DFT-PBEsol gives PdCrO2 (C2/m, #12) ((001)-plane biaxial strain: +1%) a lattice constant a of 4.906 Å, a lattice constant b of 2.958 Å, a lattice constant c of 6.233 Å, a density of 7.221 g/cm³, a mean distance to the nearest neighbour of 1.967 Å and a shortest distance from O to its first shell of neighbours of 1.957 Å.
DFT-PBE gives SrMn2O4 (C2/c, #15) (uniaxially strained by +0.5% along [100]) a lattice constant a of 8.540 Å, a lattice constant b of 9.840 Å, a lattice constant c of 6.026 Å, a density of 4.877 g/cm³, a mean distance to the nearest neighbour of 1.983 Å and a shortest distance from Mn to its first shell of neighbours of 1.884 Å.
rev-vdW-DF2 gives MoSSe (P-6m2) (+2% uniaxial strain along [11-20]) a lattice constant a of 3.237 Å, a lattice constant c of 12.63 Å, a density of 5.925 g/cm³, a mean distance to the nearest neighbour of 2.470 Å, a shortest distance from S to its first shell of neighbours of 2.419 Å and a longest distance from S to its first shell of neighbours of 2.437 Å.
DFT-PBE predicts that Au2In (Amm2, #38) has a lattice constant a of 4.396 Å, a lattice constant b of 3.347 Å, a lattice constant c of 16.47 Å, a density of 13.95 g/cm³, a mean distance to the nearest neighbour of 2.875 Å and a shortest distance from Au to its first shell of neighbours of 2.852 Å.
DFT-PBEsol predicts that ordered W0.6Mo0.4Si2 (C2/m, #12) (uniaxially strained by +2% along [010]) has a lattice constant a of 12.33 Å, a lattice constant b of 3.264 Å, a lattice constant c of 10.07 Å, a density of 8.395 g/cm³, a mean distance to the nearest neighbour of 2.588 Å and a shortest distance from W to its first shell of neighbours of 2.612 Å.
DFT-PBEsol predicts that In5BN4P2 (P3m1, #156) ((0001)-plane biaxial strain: -2%) has a lattice constant a of 3.475 Å, a lattice constant c of 18.24 Å, a density of 6.120 g/cm³, a mean distance to the nearest neighbour of 2.062 Å, a shortest distance from N to its first shell of neighbours of 1.545 Å and a longest distance from N to its first shell of neighbours of 2.164 Å.
DFT-PBEsol predicts that ordered Hf0.5Zr0.5NbO4 (Pmm2, #25) (under 7.5 GPa pressure) has a lattice constant a of 3.519 Å, a lattice constant b of 3.513 Å, a lattice constant c of 9.956 Å, a density of 7.874 g/cm³, a mean distance to the nearest neighbour of 2.052 Å and a mean distance from the Nb site to its 4 nearest neighbours of 2.041 Å.
DFT-r2SCAN predicts that Pb2HfSnO6 (Pmm2, #25) ((010)-plane biaxial strain: -1%) has a lattice constant a of 4.075 Å, a lattice constant b of 5.834 Å, a lattice constant c of 5.810 Å, a density of 9.709 g/cm³, a mean distance to the nearest neighbour of 2.103 Å and a shortest distance from Hf to its first shell of neighbours of 2.015 Å.
DFT-PBE predicts that beta-manganese monoboride (uniaxially strained by +2% along [100]) has a lattice constant a of 5.550 Å, a lattice constant b of 2.964 Å, a lattice constant c of 4.093 Å, a density of 6.486 g/cm³, a mean distance to the nearest neighbour of 1.984 Å and a shortest distance from Mn to its first shell of neighbours of 2.169 Å. When MnB (Pnma) is measured, a = 5.58, b = 2.98, c = 4.15 Å (room-temperature XRD, on the paper's own axes). When unstrained MnB (Pnma) is measured, the density is 6.2 g/cm³ (288 K).
DFT-r2SCAN predicts that Au3In4Sn2 (P-3m1, #164) (uniaxially strained by +2.25% along [0001]) has a lattice constant a of 4.617 Å, a lattice constant c of 11.88 Å, a density of 9.750 g/cm³, a mean distance to the nearest neighbour of 2.857 Å, a shortest distance from Sn to its first shell of neighbours of 2.879 Å and a longest distance from Sn to its first shell of neighbours of 2.912 Å.
DFT-PBEsol predicts that Bi4PO4I (C2/m, #12) ((010)-plane biaxial strain: +2%) has a lattice constant a of 12.95 Å, a lattice constant b of 3.812 Å, a lattice constant c of 8.316 Å, a density of 8.869 g/cm³, a mean distance to the nearest neighbour of 2.413 Å and a shortest distance from Bi to its first shell of neighbours of 2.208 Å.
DFT-r2SCAN predicts that Mg3Pb5S7Se (R3m, #160) ((0001)-plane biaxial strain: +0.8%) has a lattice constant a of 4.044 Å, a lattice constant c of 80.36 Å, a density of 6.183 g/cm³, a mean distance to the nearest neighbour of 2.842 Å, a shortest distance from Mg to its first shell of neighbours of 2.687 Å and a longest distance from Mg to its first shell of neighbours of 2.777 Å.
DFT-r2SCAN gives ordered Sn0.5Si0.5O2 (Pc, #7) ((001)-plane biaxial strain: -1%) a lattice constant a of 5.460 Å, a lattice constant b of 7.933 Å, a lattice constant c of 4.271 Å, a density of 3.785 g/cm³, a mean distance to the nearest neighbour of 1.730 Å and a shortest distance from Sn to its first shell of neighbours of 1.918 Å.
DFT-PBEsol predicts that Al2RuFeO6 (R3, #146) ((0001)-plane biaxial strain: +1.5%) (remark: doubtful) has a lattice constant a of 5.006 Å, a lattice constant c of 13.15 Å, a density of 5.356 g/cm³, a mean distance to the nearest neighbour of 1.906 Å, a shortest distance from O to its first shell of neighbours of 1.868 Å and a longest distance from O to its first shell of neighbours of 2.111 Å.
PBE+U gives Tb2Gd2Ni3 (P-3, #147) a lattice constant a of 11.57 Å and a lattice constant c of 3.992 Å.
DFT-PBEsol gives LaLuO3 (lanthanum lutetium oxide) (P3m1, #156) ((0001)-plane biaxial strain: +1%) a lattice constant a of 3.785 Å, a lattice constant c of 5.804 Å, a density of 8.344 g/cm³, a mean distance to the nearest neighbour of 2.273 Å, a shortest distance from La to its first shell of neighbours of 2.338 Å and a longest distance from La to its first shell of neighbours of 2.603 Å.